a free-standing (101) film of 8 cation layers cut from monoclinic (P21/c) ZrO2, with 3 H2O taken up on each face per 42 Å² cell by r²SCAN on r²SCAN+rVV10 geometries (remark: the same calculation in r2SCAN+rVV10 missed its lab check) => surface energy (mean of both faces, relative to the crystal and free H2O at 0 K) 0.0 J/m², energy change from the bare film (per H2O taken up, negative if favorable) -1.475 eV
TiN (Fm-3m), (221) surface plane, unreconstructed, vicinal to Ti-ended (111), lowest-energy edge termination in PBEsol at midway chemical potentials, whose least coordinated atom is Ti with 3 neighbours, with 0.67 more N atoms per period than the crystal and its terraces would have by r²SCAN+rVV10 on rescaled PBEsol geometries (remark: not checked against measurements; run without spin, though a magnetic state lies lower) => surface energy (chemical potentials midway between the pure elements' limits) 3.8 J/m²
Co (P63/mmc), crystal surface cut parallel to the (0 1 -1 10) plane, unreconstructed, vicinal to (0001) by PBEsol (remark: not checked against measurements) => surface energy 2.8 J/m²
Pt (Fm-3m), (132) surface, unreconstructed, vicinal to (111) by r²SCAN+rVV10 on rescaled PBEsol geometries (remark: not checked against measurements) => surface energy 2.4 J/m²; vs observed: Pt (Fm-3m): mean surface energy 2.49 J/m² (by extrapolating the liquid's surface tension to 0 K)
a free-standing (100) film of 3 cation layers cut from polar orthorhombic (Pca21) Hf0.5Zr0.5O2, polar axis c, Hf and Zr in alternate planes, bare by PBEsol on r²SCAN+rVV10 geometries (remark: not checked against measurements; it may have no barrier to the lower form; only metastable) => surface energy (mean of both faces) 1.9 J/m², energy relative to the bulk monoclinic (P21/c) phase 1051.1 meV per cation, vacuum level at the polarization's positive face minus that at its negative face -0.09 eV
a free-standing (100) film of 8 cation layers cut from polar orthorhombic (Pmn21) HfO2, indexed on a 3.4 × 5.1 × 3.8 Å cell, with 2 H2O taken up on each face per 39 Å² cell by one-shot HSE06 on r²SCAN+rVV10 orbitals and geometries (remark: the same calculation in r2SCAN+rVV10 missed its lab check) => surface energy (mean of both faces, relative to the crystal and free H2O at 0 K) 0.3 J/m², energy change from the bare film (per H2O taken up, negative if favorable) -1.877 eV
free-standing (-201) nanosheet of β-Ga2O3 (C2/m) containing 6 layers of cations, indexed on a 12.2 × 3.0 × 5.8 Å cell, 2×1 cell, with 2 × (O added as a peroxide) on each face per 45 Å² cell by PBEsol on r²SCAN+rVV10 geometries (remark: not checked against measurements) => surface energy (mean of both faces, relative to the crystal and free O2 at 0 K) 2.0 J/m², energy relative to the bulk β (C2/m) phase and free O2 at 0 K 460.4 meV per cation, energy change from the bare film (per O added as a peroxide, taking up O2, negative if favorable) 1.483 eV, magnitude of the difference between its faces' vacuum levels 0.00 eV
unsupported (11-20)-oriented slab of 9 cation layers from the P-3m1 hexagonal polymorph of La2O3, indexed on a 3.9 × 3.9 × 6.1 Å cell, bare by r²SCAN on r²SCAN+rVV10 geometries (remark: not checked against measurements) => surface energy (mean of both faces) 1.1 J/m², energy relative to the bulk hexagonal (P-3m1) phase 323.0 meV per cation, magnitude of the difference between its faces' vacuum levels 0.00 eV